{"compound": "ordered Al₀.₇₅Ga₀.₂₅Sb₀.₅As₀.₅", "space_group": "No. 35", "method": "PET-OMAD-S (machine-learned potential)", "energy of formation [eV per atom]": -0.23}
{"compound": "FeNiB₂", "system": "(010) film, about 9 Å thick (on the ordered crystal's own axes), with Mn for the outermost Fe", "method": "PBEsol", "net moment [μB per atom]": 0.14}
{"compound": "B1 caesium chloride", "system": "(001) surface plane, 10.4 Å film", "method": "PBEsol", "electron affinity [eV]": 1.11}
{"compound": "WPdSi", "space_group": "No. 42", "method": "PBE", "volume [Å³ per atom]": 14.5}
{"compound": "RbAgHfTe₃", "space_group": "No. 11", "system": "(010) surface plane, 8.3 Å film", "method": "PBEsol", "surface energy [J/m²]": 0.33}
{"compound": "PtPdSi", "space_group": "No. 12", "system": "Au replacing Pd, 1 in 8", "method": "PBEsol", "density of states within about 0.4 eV of the Fermi level [states/eV per atom]": 0.323}
{"compound": "Bi₃SbTe₆", "space_group": "No. 6", "system": "sheet, 2 layers", "method": "PET-OMat-S+D3(BJ) (machine-learned potential)", "cleavage energy [J/m²]": 0.41}
{"compound": "WHfSTe₃", "space_group": "No. 156", "system": "Ta replacing Hf, 1 in 4", "method": "rev-vdW-DF2", "remark": "doubtful", "lattice constant c [Å]": 13.67}
{"compound": "ordered Sc₀.₅Ga₀.₅N", "space_group": "No. 166", "system": "neutral vacant Ga site, under +1% of biaxial strain in the (0001) plane ({111} on the underlying cubic axes), 28-atom cell", "method": "r2SCAN", "remark": "doubtful: the moment doesn't fit the electron count, so bands are partly filled on this k-mesh", "computed widest gap near the Fermi level [eV]": 1.999, "computed gap between filled and empty levels [eV]": 0.000}
{"compound": "Ti₆CN₅", "space_group": "No. 12", "system": "(010) surface plane, 4.5 Å film", "method": "optB88-vdW", "remark": "doubtful: it includes the strain energy of another functional's geometry", "surface energy [J/m²]": 3.22}
{"compound": "YLuO₃", "space_group": "No. 194", "system": "(112̄0) surface plane, 5.5 Å film", "method": "PBEsol", "mean distance to the nearest neighbour [Å]": 2.122, "distance between the film's outermost nuclei [Å]": 3.644, "shortest distance between two atoms [Å]": 2.028}
{"compound": "Sr₂Pb₂ZrSnTi₂O₁₂", "space_group": "No. 107", "method": "r2SCAN", "remark": "doubtful: it includes the strain energy of another functional's geometry", "energy of formation [eV per atom]": -2.82}
{"compound": "ordered ZnS₀.₅Te₀.₅", "space_group": "No. 160", "system": "In replacing Zn (next to 3 S and 1 Te), 1 in 14", "method": "PBEsol", "largest spin moment on one atom [μB]": 0.223}
{"compound": "ordered Ga₀.₅Al₁.₅O₃", "space_group": "No. 146", "system": "Sn replacing Ga, 1 in 4", "method": "PET-OMat-S+D3(BJ) (machine-learned potential)", "substitution energy [eV]": 2.47}
{"compound": "Heusler LaCu₂In", "system": "(110) surface plane, 9.6 Å film", "method": "PBEsol", "surface energy [J/m²]": 1.09}
{"compound": "ordered In₀.₂Al₀.₂Ga₀.₆Sb", "space_group": "No. 6", "method": "PBEsol", "energy of mixing from InGa4Sb5 and InAl4Sb5 in the R3m structure [meV/atom]": 2.212}
{"compound": "alpha-MnS", "space_group": "Fm-3m", "system": "(001) surface, 5.1 Å film", "method": "PBE", "remark": "not the ground state", "density of states within about 0.2 eV of the Fermi level [states/eV per atom]": 0.361, "spin polarisation near the Fermi level [%]": -32.40, "largest spin moment on one atom [μB]": 4.161}
{"compound": "InAsS₄", "space_group": "No. 10", "method": "PBE+D3(BJ)", "remark": "doubtful", "density of states within about 0.2 eV of the Fermi level [states/eV per atom]": 0.267}
{"compound": "KNa₂SbS₄", "space_group": "No. 121", "system": "(001) surface plane, 3.9 Å film", "method": "PBE", "electron affinity [eV]": 3.50}
{"compound": "LaMn₂Si₂", "space_group": "No. 139", "system": "(101) surface plane, 3.7 Å film", "method": "PBEsol", "surface energy [J/m²]": 2.03}
{"compound": "GeCrTe3", "space_group": "R-3", "system": "sheet, 1 layer", "method": "r2SCAN", "electron affinity [eV]": 4.51}
{"compound": "WGeSi", "space_group": "No. 63", "system": "(100) surface plane, 6.9 Å film", "method": "PBEsol", "remark": "doubtful", "density of states within about 0.2 eV of the Fermi level [states/eV per atom]": 0.637}
{"compound": "RuNiAgAl₂", "space_group": "No. 107", "system": "(110) surface plane, 8.4 Å film", "method": "PBE", "work function [eV]": 4.79}
{"compound": "insoluble anhydrite (calcium sulphate)", "method": "HSE06", "computed widest gap near the Fermi level [eV]": 8.092, "computed gap between filled and empty levels [eV]": 8.092}
{"compound": "ordered YSc₀.₅Al₀.₅N₂", "space_group": "No. 160", "method": "MACE-MPA-0 (machine-learned potential)", "lowest optical phonon at the zone centre (negative if imaginary) [cm⁻¹]": 111.2}
{"compound": "LaAuSb₂", "space_group": "No. 129", "method": "LDA", "lattice constant a [Å]": 4.394, "lattice constant c [Å]": 10.28, "measured": "a = 4.434, c = 10.472 Å (tetragonal ZrCuSi2 type, powder XRD)"}
{"compound": "polar orthorhombic hafnium dioxide", "space_group": "No. 29", "system": "(100) surface plane, 7.8 Å film", "method": "HSE06@PBE", "remark": "doubtful: a label or description may not fit the structure that was computed", "ionization potential [eV]": 8.45}
{"compound": "aluminium nitride", "system": "neutral vacant Al site, 36-atom cell", "method": "LDA", "net spin moment of the cell [μB]": 3, "largest spin moment on one atom [μB]": 0.525}
{"compound": "Zr₃CN₂", "space_group": "No. 164", "system": "(101̄0) surface plane, 11.3 Å film", "method": "PBEsol", "work function [eV]": 3.56}
{"compound": "δ-gallium(II) selenide", "system": "sheet, 3 layers", "method": "LDA", "electron affinity [eV]": 4.34, "measured": "GaSe (phase not stated): electron affinity 3.35 eV"}
{"compound": "YSc5N6", "space_group": "C2/m", "system": "(100) surface, 13.8 Å film", "method": "PBE", "surface energy [J/m²]": 1.31}
{"compound": "RbSrCO₃F", "space_group": "No. 187", "system": "(112̄0) surface plane, 10.5 Å film", "method": "r2SCAN+D3(BJ)", "computed band gap [eV]": 4.32}